Task: estimate the PBEsol result for the (100) surface of orthorhombic PdNiGe₂ in Pmn2₁ (7.0 Å thick film).
Answer: work function φ 4.6 eV

Experiment gives FeSe (P4/nmm) a work function of 5.05 eV (on the (001) face, by laser photoemission, on a cleaved crystal).
Task: estimate the rev-vdW-DF2 result for a nanosheet of tetragonal FeSe in P4/nmm (layer count 2) (remark: doubtful).
Answer: work function φ 4.6 eV

Task: estimate the PBE result for a (311) surface slab of Pd (roughly 10 Å in thickness, outermost Pd sites occupied by Cu).
Answer: work function φ 4.8 eV

Task: estimate the LDA result for the (112̄0) surface of hexagonal AlCu in P6̄m2 (9.8 Å thick film).
Answer: work function φ 4.0 eV

As measured, EuS (cubic, Fm-3m) has a work function of 3.3 eV.
Task: estimate the PBE result for the (001) surface of cubic EuS in Fm3̄m (11.4 Å thick film) (remark: doubtful).
Answer: work function φ 2.9 eV

Task: estimate the PBEsol result for the (112̄0) surface of hexagonal NbZrN₂ in P6̄m2 (7.6 Å thick film).
Answer: work function φ 3.9 eV

Task: estimate the PBEsol result for the (110) surface of tetragonal TiCu₂Al in P4mm (4.1 Å thick film).
Answer: work function φ 4.1 eV

Q: What does LDA give for a neutral antimony vacancy (site 1 of 3) in a sheet of Sb₃GaSe₄Te₂ (20 atoms per supercell) (remark: doubtful)?
A: The work function φ is 5.3 eV.

Q: What does r²SCAN+D3(BJ)-ATM give for a nanosheet of monoclinic TaWS₄ in Cm (layer count 2)?
A: The work function φ is 6.0 eV.

Q: What does PBEsol give for the (11-20) surface of Nb2CN in P3m1 (6.5 Å film)?
A: The work function φ is 3.8 eV.

In experiments on TaS2 (P-3m1), the work function is 5.2 eV.
Q: What does LDA give for a sheet of 1T-TaS2 in P-3m1 (4 layers)?
A: The work function φ is 5.4 eV.

Q: What does PBEsol give for the (010) surface of Nb2WMo3 in Cmm2 (6.8 Å film)?
A: The work function φ is 4.8 eV.

Q: What does RPBE give for the (101̄0) surface of D019 MoCo₃ (4.4 Å thick film)?
A: The work function φ is 4.1 eV.

Q: What does rVV10 give for a (110) surface slab of CaLaCd₂ (approximately 11 Å thick)?
A: The work function φ is 3.5 eV.

Task: estimate the PBEsol result for bromine at the selenium position (site 1 of 4) in a sheet of ordered Hf₀.₇₅Ti₀.₂₅Se₂ (1 of 24 replaced).
Answer: work function φ 5.1 eV

Q: What does WC give for a (100) surface slab of NbMo (roughly 8 Å in thickness, outermost Mo sites occupied by Re)?
A: The work function φ is 3.5 eV.